| Compound | Symmetry | Case | Theory | Remark | Result | experiment |
|---|---|---|---|---|---|---|
| cubic calcium hexaboride | Pm3̄m | - | HSEsol | - | computed band gap 0.33 eV | band gap 1.15 eV (cubic hexaboride, single crystal, ARPES combined with RIXS and x-ray absorption) |
| β-lead fluoride | - | - | OFR2 | - | volume 17.0 Å³ per atom | volume 17.46 Å³/atom (diffraction) |
| monoclinic boron carbide | Cm | - | r2SCAN | of the electrons alone, at long wavelengths | birefringence 0.0375 | - |
| CInZr₂ MAX phase | P6₃/mmc | - | revTPSS | - | lattice constant a 3.342 Å; lattice constant c 14.950 Å | a = 3.34, c = 14.91 Å (MAX phase) |
| monoclinic KS₄SiYb | P2₁ | - | HSE06 | - | lattice constant a 6.373 Å; lattice constant b 6.591 Å; lattice constant c 8.639 Å; cell angle β 107.08 degrees | a = 6.316, b = 6.557, c = 8.571 Å (single crystal, 298 K, single-crystal X-ray diffraction, on the paper's own axes) |
| tetragonal Ag₂Lu | I4/mmm | - | r2SCAN | - | cohesive energy 3.65 eV per atom | - |
| rutile manganese(II) fluoride | P4₂/mnm | - | PBE0 | in its own antiferromagnetic order | net magnetic moment 0.00 μB per atom | - |
| zinc-blende cadmium sulfide | - | - | optB86b-vdW | - | longitudinal speed of sound 4.10 km/s; transverse speed of sound 1.81 km/s; Debye temperature 205 K | CdS (P63mc): Debye temperature 215 K (from elastic constants, low-temperature limit, T = 0); CdS (hexagonal, point group 6mm, P63mc): longitudinal speed of sound 4500 m/s, or 4.5 km/s (single crystal, extensional mode); CdS (wurtzite, P63mc): transverse speed of sound 1.84 km/s |
| monoclinic EuKPSe₄ | P2₁/m | structure relaxed with r2SCAN+rVV10 | HSE06 | - | computed least direct gap 1.58 eV | band gap 1.88 eV |
| trigonal iron(II) bromide | P3̄m1 | at the r2SCAN+U+rVV10 geometry | r²SCAN+U+rVV10 with independent particles and G0W0's gap | - | electronic permittivity 4.68 | - |
| rock-salt cesium hydride | Fm3̄m | - | RPBE | - | formation energy -0.11 eV per atom | formation enthalpy -49.91 kJ/mol |
| D022 VPt3 | I4/mmm | - | PBEsol | - | spin moment of V 0.48 μB | VPt3 (phase not stated): ordered moment 1 μB (for V, 1.7 K, atomically ordered) |
| orthorhombic perovskite calcium zirconate | - | - | r²SCAN+rVV10 | - | formation energy -3.65 eV per atom | formation enthalpy -1765.2 kJ/mol, or -3.6591 eV/atom (298 K) |
| SrBi2Nb2O9 | Cmc21 | - | RPBE | - | volume 15.2 Å³ per atom | volume 13.53 Å³/atom (diffraction) |
| ζ-Fe2N-type divanadium carbide | - | - | r2SCAN | - | volume 10.8 Å³ per atom | volume 10.99 Å³/atom (diffraction) |
| cubic potassium manganese fluoride | - | - | HSE06+D3 | in its own antiferromagnetic order | net magnetic moment 0.00 μB per atom | - |